Computed values

SCAN+rVV10 run on Zr6C2O (Pnnm), (010) surface, 11.3 Å film finished: electronic density of states near the Fermi level (within about 0.2 eV) = 0.792 states/eV per atom
DFT-PBEsol run on BaGa2Al4(100) slab (Cmmm), 9.0 Å thick layer (remark: doubtful) finished: electronic density of states near the Fermi level (within about 0.2 eV) = 0.460 states/eV per atom
vdW-DF3-opt2 run on InGa4Bi(11-20) slab (P6/mmm), 7.1 Å thick layer (remark: doubtful) finished: electronic density of states near the Fermi level (within about 0.2 eV) = 0.408 states/eV per atom
DFT-r2SCAN run on BaIr2PdGa4(11-20) slab (R-3m), 6.4 Å thick layer (remark: doubtful) finished: electronic density of states near the Fermi level (within about 0.2 eV) = 0.575 states/eV per atom
vdW-DF2 run on Ta2SnSe4(100) slab (Imm2), 8.5 Å thick layer finished: electronic density of states near the Fermi level (within about 0.2 eV) = 0.418 states/eV per atom
DFT-PBEsol run on CoNiAl3(010) slab (Imm2), 7.3 Å thick layer finished: electronic density of states near the Fermi level (within about 0.2 eV) = 0.726 states/eV per atom, spin polarization ratio near the Fermi energy = -20.01 %, largest local spin magnetic moment μ_spin = 0.937 Bohr magnetons
DFT-PBEsol run on Sr2CoCuP2(11-20) slab (P-6m2), 3.9 Å thick layer finished: electronic density of states near the Fermi level (within about 0.2 eV) = 0.502 states/eV per atom, spin polarization ratio near the Fermi energy = -9.88 %, largest local spin magnetic moment μ_spin = 0.952 Bohr magnetons
DFT-HSE06 run on Y3PtPd2In3(10-10) slab (P-62m), 13.1 Å thick layer (remark: doubtful) finished: electronic density of states near the Fermi level (within about 0.2 eV) = 0.531 states/eV per atom
DFT-PBEsol run on NbMoN (P3m1), (11-20) surface, 7.7 Å film finished: electronic density of states near the Fermi level (within about 0.2 eV) = 0.834 states/eV per atom
DFT-PBEsol run on Cr2Pd2C (R-3m) finished: electronic density of states near the Fermi level (within about 0.2 eV) = 1.116 states/eV per atom, Voigt–Reuss–Hill shear modulus = 107.3 GPa, modulus of elasticity (Hill average) = 278.7 GPa, C11 = 384.2 GPa, C12 = 143.3 GPa, C13 = 149.1 GPa
DFT-PBEsol run on Co4Pd(10-11) slab (P-3m1), 8.8 Å thick layer finished: electronic density of states near the Fermi level (within about 0.2 eV) = 1.045 states/eV per atom, spin polarization ratio near the Fermi energy = -70.65 %, largest local spin magnetic moment μ_spin = 1.925 Bohr magnetons
DFT-r2SCAN run on In3Cu2Co2Sb3 (P3m1) finished: electronic density of states near the Fermi level (within about 0.2 eV) = 0.429 states/eV per atom
HSE12s run on B19′ NiTi(001) slab, 9.3 Å thick layer finished: electronic density of states near the Fermi level (within about 0.2 eV) = 0.398 states/eV per atom
DFT-PBEsol run on DyFe4Si2(100) slab (P42/mnm), 10.4 Å thick layer finished: electronic density of states near the Fermi level (within about 0.2 eV) = 1.585 states/eV per atom, spin polarization ratio near the Fermi energy = -56.55 %, largest local spin magnetic moment μ_spin = 4.777 Bohr magnetons
MS-B86bl run on Sn3Si6C(100) slab (Imm2), 7.8 Å thick layer finished: electronic density of states near the Fermi level (within about 0.2 eV) = 0.176 states/eV per atom
r²SCAN+SOC run on Sr2Sb2Te(100) slab (I4/mmm), 6.4 Å thick layer (remark: doubtful) finished: electronic density of states near the Fermi level (within about 0.2 eV) = 0.490 states/eV per atom
r²SCAN+SOC run on Zr2TiAl3(10-10) slab (P63/mmc), 9.3 Å thick layer finished: electronic density of states near the Fermi level (within about 0.2 eV) = 0.965 states/eV per atom
DFT-HSE06 run on Zr2TiNbN4 (P-6m2) finished: electronic density of states near the Fermi level (within about 0.2 eV) = 0.319 states/eV per atom
DFT-HSE06 run on Al4Si(110) slab (I4/m), 13.2 Å thick layer finished: electronic density of states near the Fermi level (within about 0.2 eV) = 0.356 states/eV per atom
r²SCAN+rVV10 run on V2WMo2 (R-3m), (10-11) surface, 3.6 Å film finished: electronic density of states near the Fermi level (within about 0.2 eV) = 1.432 states/eV per atom
MS1 run on Ti3Te, (111)-cut slab, approximately 7 Å thick, with Zr on the outermost Ti sites finished: electronic density of states near the Fermi level (within about 0.2 eV) = 0.987 states/eV per atom
DFT-PBEsol run on Y4CuIn(010) slab (P21/m), 13.9 Å thick layer finished: electronic density of states near the Fermi level (within about 0.2 eV) = 1.180 states/eV per atom
HISS run on V8Mo(100) slab (I4/mmm), 17.9 Å thick layer finished: electronic density of states near the Fermi level (within about 0.2 eV) = 0.906 states/eV per atom
DFT-HSE06 run on NbPd2, (010)-cut slab, approximately 10 Å thick, with Ni on the outermost Pd sites finished: electronic density of states near the Fermi level (within about 0.2 eV) = 0.557 states/eV per atom
DFT-PBEsol run on PdAuAg4 (C2/m), (010) surface, 8.1 Å film finished: electronic density of states near the Fermi level (within about 0.2 eV) = 0.279 states/eV per atom
DFT (LDA) run on CaAg2Ga (R-3m), (10-10) surface, 3.9 Å film finished: electronic density of states near the Fermi level (within about 0.2 eV) = 0.506 states/eV per atom
DFT-r2SCAN run on BaMn2Ge2 (I4/mmm) finished: electronic density of states near the Fermi level (within about 0.2 eV) = 0.620 states/eV per atom, spin polarization ratio near the Fermi energy = -2.18 %, largest local spin magnetic moment μ_spin = 3.273 Bohr magnetons [experimental value: ordered moment = 3.66 μB (for Mn, 2 K, neutron powder diffraction)]
DFT-HSE06 run on LaCuIn2, (001) film, about 11 Å thick (on the ordered crystal's own axes), with Al for the outermost In finished: electronic density of states near the Fermi level (within about 0.2 eV) = 0.572 states/eV per atom
BEEF-vdW run on MoPt(101) slab (P4/mmm), 4.5 Å thick layer (remark: doubtful) finished: electronic density of states near the Fermi level (within about 0.2 eV) = 1.268 states/eV per atom
r²SCAN-L run on Sc5Ru4Rh (P4/mmm) finished: electronic density of states near the Fermi level (within about 0.2 eV) = 0.725 states/eV per atom
DFT-r2SCAN run on Ta3MoGa2C2(11-20) slab (P3m1), 6.2 Å thick layer finished: electronic density of states near the Fermi level (within about 0.2 eV) = 0.528 states/eV per atom
DFT-PBEsol run on Co2Ni2Cu, (10-10)-cut slab, thickness: approx. 8 Å, indexing: ordered cell finished: electronic density of states near the Fermi level (within about 0.2 eV) = 1.097 states/eV per atom, spin polarization ratio near the Fermi energy = -67.63 %, largest local spin magnetic moment μ_spin = 1.925 Bohr magnetons